Calculated properties

In the lab, V2O5 (Pmmn) shows a volume of 12.65 Å³/atom (diffraction).
Task: estimate the PET-OMAD-S+D3(BJ) (machine-learned potential) result for beta-V₂O₅.
Answer: V/N 11 Å^3/atom

Q: What does DFT-PBEsol give for Be₂CuGaS₄ in I-42m, tetragonal?
A: The V/N is 16 Å^3/atom.

Q: What does DFT-r2SCAN give for CaYAl2Si2 in C2/m?
A: The V/N is 21 Å^3/atom.

Q: What does DFT-PBEsol give for Hf₂Ni₄ZnAl in P-3m1, trigonal?
A: The V/N is 14 Å^3/atom.

Q: What does rMS-RPBEl give for CuAg₂InTiSe₄ in P-42m, tetragonal?
A: The V/N is 27 Å^3/atom.

Q: What does DFT-r2SCAN give for NbW in Fd-3m, cubic?
A: The V/N is 17 Å^3/atom.

Task: estimate the r2SCAN+SOC result for Yb₂AgAuIn₄ in Amm2, orthorhombic.
Answer: V/N 23 Å^3/atom

Q: What does DFT-r2SCAN give for LaScO2S in Cmcm?
A: The V/N is 17 Å^3/atom.

Measurements on YN (Fm-3m) find a volume of 14.65 Å³/atom (diffraction).
Task: estimate the PET-OMat-S (machine-learned potential) result for rocksalt YN in Fm-3m, cubic.
Answer: V/N 15 Å^3/atom

Q: What does DFT-r2SCAN give for Ti₃CoSi₂ in Pnnm, orthorhombic?
A: The V/N is 14 Å^3/atom.

Task: estimate the DFT-r2SCAN result for NiAu₂Ag₃Pd₆In₃ in Cm, monoclinic.
Answer: V/N 17 Å^3/atom

Task: estimate the DFT-r2SCAN result for Ti₂Ir₅Rh in I4/mmm, tetragonal.
Answer: V/N 14 Å^3/atom

Q: What does DFT-PBEsol give for Sr₂Au₃Ag in Cm, monoclinic?
A: The V/N is 24 Å^3/atom.

Q: What does DFT-HSE06 give for FeCo₂Ni₅ in Cmmm, orthorhombic?
A: The V/N is 11 Å^3/atom.

Q: What does DFT-PBEsol give for Ge₂Sb₂Se₅ in Cm, monoclinic?
A: The V/N is 25 Å^3/atom.

Q: What does DFT-r2SCAN give for HfZrSi₂Se₈ in I-4, tetragonal?
A: The V/N is 22 Å^3/atom.